DFT results

[vdW-DF-cx] monoclinic GaAl4As5 in Cm, #8, -3% strain applied along the [001] axis: computed min. direct gap = 1.506 eV
[HSE06@PBE] ZrPtS2Se2, nanosheet, uniaxial strain ε_yy = +3%, y in-plane and ⊥ shortest lattice vector: computed min. direct gap = 1.533 eV
[PBE] KTlCl2 in P-3m1, on the lattice of KTlBr2: computed min. direct gap = 3.681 eV
[HSE06] Mg5Cd3S8 in P-42m: computed min. direct gap = 3.523 eV
[GW (G0W0@PBE)] zinc-blende AlP, +1.5% strain applied along the [001] axis: computed min. direct gap = 4.062 eV; vs experiment: unstrained AlP (zincblende, F-43m): smallest direct gap = 3.63 eV (at zone centre, extrapolated to 0 K)
[HSE06@PBE] gamma-In2S3 in P-3m1, +2% biaxial strain in the (0001) plane: computed min. direct gap = 1.809 eV; vs experiment: unstrained In2S3 (β, I41/amd): smallest direct gap = 2.0 eV (300 K, optical)
[HSE06@PBE] PbHfO2S in P4/mmm: computed min. direct gap = 2.128 eV
[PBE0@PBE] LiC in Immm, -0.75% biaxial strain in the (100) plane: computed min. direct gap = 5.402 eV
[PBE+D3(BJ)] K2NaCl3 in I4/mmm, -1% biaxial strain in the (001) plane: computed min. direct gap = 5.080 eV
[PBE0@PBE] orthorhombic HfZr3O8 in Amm2, #38: computed min. direct gap = 6.977 eV
[r²SCANh+D4] A-type La2O3, +3% (0001) biaxial strain: computed min. direct gap = 5.179 eV; vs experiment: La2O3 (C-form, Ia-3): optical gap = 5.6 eV (film, onset of strong absorption, UV absorption edge)
[HSE06] cubic AuI in F-43m, #216: computed min. direct gap = 0.231 eV
[PBE] orthorhombic Pb2SSe in Pmm2, #25, -0.5% strain applied along the [010] axis: computed min. direct gap = 0.467 eV; vs experiment: unstrained PbS0.5Se0.5 (alloy, Fm-3m): band gap = 0.33 eV (300 K)
[HSE06] monoclinic In4Al2As5Sb in Cm, #8, -2% (100) biaxial strain: computed min. direct gap = 0.979 eV
[GW (G0W0@LDA)] perovskite BaSnO3, +1.5% strain applied along the [110] axis: computed min. direct gap = 2.700 eV; vs experiment: unstrained BaSnO3 (cubic perovskite, Pm-3m): smallest direct gap = 3.57 eV (single crystal, 300 K, STEM-EELS)
[HSE06@PBE] rhombohedral Ga3PO7 in R3m, #160: computed min. direct gap = 4.839 eV
[r2SCAN] tetragonal Mg4YNbO8 in I-4, #82: computed min. direct gap = 3.655 eV
[HSEsol] rhombohedral InGaZnO4 in R3m, #160, +2% (0001) biaxial strain: computed min. direct gap = 2.850 eV; vs experiment: unstrained InGaZnO4 (R-3m): band gap = 3.27 eV (powder, optical gap)
[PBE] tetragonal NaAgO in I4/mmm, #139: computed min. direct gap = 1.394 eV
[revTPSS] rhombohedral BeSiAs2 in R3m, #160 (remark: doubtful: the gap is so narrow that the bands may be crossed or inverted): computed min. direct gap = 0.585 eV
[GW (G0W0@LDA)] cubic ZrO2 in Fm-3m, #225, at p = 10 GPa: computed min. direct gap = 5.397 eV; vs experiment: ZrO2 (monoclinic, P21/c) at ambient pressure: smallest direct gap = 5.3 eV (electron energy loss spectroscopy)
[HSE06@PBE] monoclinic Mo4S5Se3 in Pm, #6, -0.8% (001) biaxial strain: computed min. direct gap = 1.614 eV
[PBEsol] tetragonal BaSrTi2O6 in I4mm, #107, -1% strain applied along the [100] axis: computed min. direct gap = 1.804 eV; vs experiment: BaSrTi2O6 (alloy, Pm-3m): smallest direct gap = 3.96 eV (film, optical transmittance)
[GW (G0W0@LDA)] orthorhombic SnSiO4 in Cmmm, #65, -1.5% (010) biaxial strain: computed min. direct gap = 4.759 eV